Calculated properties

MnBiCu₂Se₄ [I-42m]
functional: r2SCAN
net magnetic moment: 0.50 μB/atom

CdNa₂Cl₄ [C2/m]
functional: PBEsol
mean distance from the Na site to its 7 nearest neighbours: 2.915 Å

C₁₅H₁₀O₂ [P-1], external pressure of 3 GPa
functional: PET-OMAD-S+D3(BJ) (machine-learned potential)
volume: 7.7 Å³/atom
expt.: C15H10O2 (P-1) at ambient pressure: volume 9.78 Å³/atom (296 K, diffraction)

Zr₂Hf₃N₄ [C2/m]
functional: WC
density of states within about 0.2 eV of the Fermi level: 0.361 states/eV per atom

BiScLa₃Sb₃ [Amm2]
functional: PET-OMat-S (machine-learned potential)
lowest optical phonon at the zone centre (negative if imaginary): 49.46 cm⁻¹

rock-salt GaN [Fm-3m], ε_biax = -0.75% in the (110) plane
functional: HSE06
volume: 9.2 Å³/atom
expt.: unstrained GaN (P63mc): volume 11.52 Å³/atom (diffraction)

NbZr₄C₃N₂ [R-3m]
functional: SevenNet-0 (machine-learned potential)
elastic constant C44: 142.3 GPa
Poisson's ratio (Hill average): 0.292
longitudinal speed of sound in a polycrystal: 7.825 km/s
transverse speed of sound in a polycrystal: 4.238 km/s
elastic Debye temperature: 607.5 K

C₂H₆Hg [P2₁/c]
functional: r²SCAN+D3(BJ)
remark: doubtful
hole mass (harmonic mean over directions): 1.940 m_e